Simulation summary

[PBE] B5LiTa2W2 [P-1]: cell volume per atom = 10.6 Å³ per atom
[r²SCAN+rVV10] AlBiCl6 [P2_1]: formation energy per atom = -1.49 eV atom⁻¹
[PBE] BrCsF4 [I4/mcm]: D_calc = 3.33 g/cm³, energy above the lowest-energy combination of other phases = -92 meV per atom, cohesive energy (E_coh) = 2.81 eV atom⁻¹
[r2SCAN] CaMg5N4 [P-3m1]: total magnetic moment per atom = 0.00 μB/atom
[r2SCAN] GaGe2RhRu [P-4c2]: D_calc = 9.11 g/cm³, energy above the lowest-energy combination of other phases = 30 meV per atom, cohesive energy (E_coh) = 4.89 eV atom⁻¹
[r2SCAN] AsCdF7 [Pmma], no spin: D_calc = 3.92 g/cm³, cohesive energy (E_coh) = 3.46 eV atom⁻¹
[r2SCAN] α-CaAlF5 [C2/c]: D_calc = 2.95 g/cm³, energy above the lowest-energy combination of other phases = 5 meV per atom, cohesive energy (E_coh) = 5.46 eV atom⁻¹
[r2SCAN] KLiFe2O4 [P-62c]: site magnetic moment (max.) = 3.48 μ_B, saturation magnetization = 0.00 T, energy of the lowest non-ferromagnetic order relative to the ferromagnetic state = -462.8 meV per magnetic atom
[HSE06] As2SeS2 [C2/c]: calculated minimum direct band gap = 1.33 eV
[a test of r²SCAN's magnetic order (no splitting calculated)] F10Pd3 [C2/m]: mean altermagnetic spin-splitting energy calculated with the HSE06 hybrid functional = 0.000 eV
[r2SCAN] Eu3Ga8 [Immm]: total magnetic moment per atom = 1.91 μB/atom
[HSE06] ZnCN2 [R-3m]: calculated energy gap = 3.41 eV [experiment: ZnCN2 (I-42d): band gap 4.32 eV (indirect gap)]